{"compound": "Co₃Ga₂Ge", "space_group": "Cmmm", "system": "+3.6% shear deformation between [100] and [001]", "method": "PBEsol+DMFT", "calculated band gap [eV]": 0.00}
{"compound": "CuLuSe2", "space_group": "P3m1", "method": "HSEsol", "calculated minimum direct band gap [eV]": 1.573}
{"compound": "Ti₅Ru", "space_group": "Cmmm", "system": "ε_[100] = +1%, uniaxial", "method": "r²SCAN", "volume per atom [Å³/atom]": 16.3}
{"compound": "ordered Hg₀.₅Zn₀.₅Te", "space_group": "I4̄2d", "method": "DFT-LDA", "remark": "doubtful: it includes the strain energy of another functional's geometry", "formation energy [eV atom⁻¹]": -0.26}
{"compound": "HfVSi₂C₄", "space_group": "P3m1", "method": "r²SCAN", "minimum optical phonon frequency ω_min at the Γ point (imaginary modes negative) [1/cm]": 70.80}
{"compound": "NbMoN", "space_group": "P4/nmm", "system": "(001) plane strained biaxially by +2%, remaining dimensions unchanged", "method": "GGA-PBEsol", "density of electronic states g(E) within roughly 0.2 eV on either side of the Fermi level [states/eV per atom]": 0.330, "E_strain [meV/atom]": 22.47, "mean in-plane normal stress in the tension-positive convention [GPa]": 13.89}
{"compound": "MgZrGa6", "space_group": "P4/mmm", "method": "r²SCAN", "unit cell dimension a [Å]": 5.853, "c-axis lattice parameter [Å]": 4.017, "density [g cm⁻³]": 6.442, "mean nearest-neighbor separation [Å]": 2.872}
{"compound": "half-Heusler ScNiBi", "method": "PET-OMAD-S (machine-learned potential)", "volume per atom [Å³/atom]": 19.5}
{"compound": "GeSi5", "space_group": "P3m1", "system": "-0.75% biaxial strain in the (0001) plane", "method": "Hartree-Fock", "calculated band gap [eV]": 6.32}
{"compound": "LaCr₂Si₂C", "space_group": "P4/mmm", "system": "ε_[001] = +1%, uniaxial", "method": "r²SCAN", "density of electronic states g(E) within roughly 0.2 eV on either side of the Fermi level [states/eV per atom]": 0.574, "E_strain [meV/atom]": 1.135, "uniaxial stress σ (positive in tension) [GPa]": 2.413}
{"compound": "MgZnSSe", "space_group": "R3m", "system": "(101̄0) plane strained biaxially by -2.4%, remaining dimensions unchanged", "method": "SCAN", "calculated band gap [eV]": 2.60}
{"compound": "CaRu₂GeAs", "space_group": "I4mm", "method": "GGA-PBEsol", "density of electronic states g(E) within roughly 0.2 eV on either side of the Fermi level [states/eV per atom]": 0.551, "arithmetic mean of the Voigt and Reuss shear moduli [GPa]": 61.59, "Young's modulus (Voigt–Reuss–Hill average) [GPa]": 157.8, "elastic tensor component C11 [GPa]": 219.0, "elastic tensor component C12 [GPa]": 88.49, "elastic tensor component C13 [GPa]": 78.21}
{"compound": "Nb2Fe3Sn2", "space_group": "R3m", "method": "GGA-PBEsol", "electron band mass [mₑ]": 0.35}
{"compound": "AgGaTe₂O₈", "space_group": "C2/m", "system": "in the unit cell of AgInTe₂O₈", "method": "r²SCAN", "remark": "without LO-TO splitting", "ω_max(Γ) [1/cm]": 833}
{"compound": "BaCaPd", "space_group": "P21/m", "method": "PET-OMat-S (machine-learned potential)", "remark": "without LO-TO splitting", "ω_max(Γ) [1/cm]": 172}
{"compound": "Mn₂FeCo", "space_group": "Pmm2", "system": "P = 4 GPa", "method": "r²SCAN", "unit cell dimension a [Å]": 2.431, "cell parameter along the b axis [Å]": 3.867, "c-axis lattice parameter [Å]": 4.245, "density [g cm⁻³]": 9.351, "mean nearest-neighbor separation [Å]": 2.386, "mean distance d_avg of the 12 nearest atoms from the Co site [Å]": 2.414}
{"compound": "Sc₂S₂O₆ClF", "space_group": "Pm", "system": "in the unit cell of Sc₂Se₂O₆ClF", "method": "GGA-PBEsol", "minimum optical phonon frequency ω_min at the Γ point (imaginary modes negative) [1/cm]": 75.85, "ε∞ (isotropic average)": 3.232, "directionally averaged long-wavelength refractive index": 1.798}
{"compound": "YRh₂Al₂", "space_group": "Fmmm", "method": "PBEsol+DMFT", "maximum long-time d-shell magnetic moment in the paramagnetic phase [μB]": 0.034, "maximum instantaneous local moment of a d shell [μB]": 1.132, "mass enhancement m*/m": 1.025}
{"compound": "HgTe", "space_group": "P6₃/mmc", "system": "in the unit cell of PbTe", "method": "MS0", "density of electronic states g(E) within roughly 0.2 eV on either side of the Fermi level [states/eV per atom]": 0.605, "average Fermi velocity [10⁵ m/s]": 4.908}
{"compound": "KAlTe₂", "space_group": "C2", "system": "in the unit cell of KAlSe₂", "method": "WC", "calculated band gap [eV]": 1.70}
{"compound": "Ba₂LaNbO₆", "space_group": "C2/m", "system": "ε_[100] = +1%, uniaxial", "method": "r²SCAN", "calculated minimum direct band gap [eV]": 3.688}
{"compound": "Hf8Fe3Ni", "space_group": "P422", "method": "PET-OMat-S (machine-learned potential)", "volume per atom [Å³/atom]": 18.2}
{"compound": "ordered Ta₂W₀.₅Mo₀.₅", "space_group": "P4/mmm", "method": "r²SCAN", "intrinsic resistivity at 300 K [μΩ cm]": 13.0}
{"compound": "Fr₂PI₃Br₂", "space_group": "Cm", "method": "LDA+SOC", "remark": "doubtful: it includes the strain energy of another functional's geometry", "formation energy [eV atom⁻¹]": -1.14}
{"compound": "Ti₂Mg", "space_group": "I4/mmm", "method": "r²SCAN", "formation energy [eV atom⁻¹]": 0.02}
{"compound": "ordered Ga₀.₂₅Al₀.₇₅N", "space_group": "P4̄m2", "system": "+1% equibiaxial strain in (100)", "method": "GW (G₀W₀@r2SCAN)", "calculated minimum direct band gap [eV]": 4.798, "experiment": "Ga0.25Al0.75N (alloy, wurtzite, P63mc): band gap 5.25 eV (film, 300 K, deep-UV photoluminescence)"}
{"compound": "Ta3Cr", "space_group": "P4/mmm", "method": "PBEsol+SOC", "calculated band gap [eV]": 0.00}
{"compound": "Mg₅OSe₄", "space_group": "I4̄m2", "method": "r²SCAN", "formation energy [eV atom⁻¹]": -1.65}
{"compound": "CaGeF₆", "space_group": "Fm3̄m", "method": "r²SCAN", "volume per atom [Å³/atom]": 16.6}
{"compound": "Ga₂Al₂BAs₅", "space_group": "R3m", "system": "+1% equibiaxial strain in (101̄0)", "method": "r²SCAN", "remark": "without LO-TO splitting", "ω_max(Γ) [1/cm]": 629}
{"compound": "MgHfIrIn", "space_group": "F4̄3m", "method": "GGA-PBEsol", "remark": "without LO-TO splitting", "ω_max(Γ) [1/cm]": 291}
{"compound": "Sc2FeCuCo4C2", "space_group": "I4/mmm", "system": "at 8 GPa", "method": "GGA-PBEsol", "density of electronic states g(E) within roughly 0.2 eV on either side of the Fermi level [states/eV per atom]": 0.567}